Simulation summary

At the SevenNet-0 (machine-learned potential) level, InCuO [Pma2] (pressurized to 6 GPa) shows a volume of 14.8 Å^3/atom.

At the PET-OMat-S (machine-learned potential) level, FeNiP [Pm] ((010) in-plane biaxial strain of +1%) shows a volume of 11.1 Å^3/atom.

According to SevenNet-0 (machine-learned potential), Pt8GeSi7 [Pm] has a volume of 15.7 Å^3/atom.

According to rev-vdW-DF2, Sn2GeSe3 [P-3m1] has a volume of 26.7 Å^3/atom.

According to DFT (PBEsol), Mn2Fe5Co [Amm2] has a volume of 10.8 Å^3/atom.

According to DFT (PBE), Cs2AuInCl6 [Pmn2_1] (pressurized to 4 GPa) has a volume of 27.1 Å^3/atom.

At the DFT (PBEsol) level, Zr3Fe4Sb2 [P-62m] ([11-20] axis strained uniaxially by +1.5%) shows a volume of 16.4 Å^3/atom.

At the DFT (PBEsol) level, ZrNb2RuSi4 [Pm] shows a volume of 15.1 Å^3/atom.

At the DFT (LDA) level, Ca2HgH6 [I4/mmm] shows a volume of 10.5 Å^3/atom.

According to PET-OMat-S (machine-learned potential), tantala [Pmmn] has a volume of 14.1 Å^3/atom. In the lab, Ta2O5 (Pmmm) shows a volume of 12.73 Å³/atom (diffraction).

According to DFT (PBE), Ca4Ni3C5 [C2/m] has a volume of 15.7 Å^3/atom.

According to DFT (PBE), cerussite (lead carbonate) [Pnma] has a volume of 14.1 Å^3/atom. Experiment gives PbCO3 (Pnma) a volume of 13.54 Å³/atom (diffraction).

At the GFN1-xTB (tight binding) level, Ge7Si [R3] shows a volume of 22.2 Å^3/atom.

According to PET-MAD-S 1.6+D3(BJ) (machine-learned potential), InAl2F9 [P4/mmm] has a volume of 13.9 Å^3/atom.

At the DFT (r2SCAN) level, SnZn2SeTe2 [P-3m1] shows a volume of 24.4 Å^3/atom.

At the DFT (PBEsol) level, 8H-SiC [P63mc] (-1.5% uniaxial strain along [0001]) shows a volume of 10.3 Å^3/atom. Experimentally, unstrained SiC (8-layer polytype, P63mc) has a volume of 10.34 Å³/atom (diffraction).

At the PBE+U level, Mn3FeSiO7 [P6_3] shows a volume of 11.7 Å^3/atom.

According to PET-OMat-S (machine-learned potential), ETO [Pm-3m] (pressurized to 3 GPa) has a volume of 12.0 Å^3/atom. Measurements on EuTiO3 (Pm-3m) at ambient pressure find a volume of 11.91 Å³/atom (diffraction).

At the RPBE level, RhNiAl2 [P4/mmm] ((001) in-plane biaxial strain of -1.2%) shows a volume of 13.1 Å^3/atom.

At the DFT (PBEsol) level, Ag6AsPO8 [P23] (at 12 GPa) shows a volume of 12.5 Å^3/atom.

At the DFT (PBEsol) level, Hf4TaC5 [R-3m] shows a volume of 11.9 Å^3/atom.

According to DFT (PBEsol), Fe5Co4Pd [P4/mmm] ((001) in-plane biaxial strain of +1%) has a volume of 11.5 Å^3/atom.

According to DFT (PBEsol), Zr2CN [P3m1] has a volume of 12.3 Å^3/atom.

At the DFT (PBE) level, cubic perovskite cesium cadmium fluoride [Pm-3m] shows a volume of 18.8 Å^3/atom.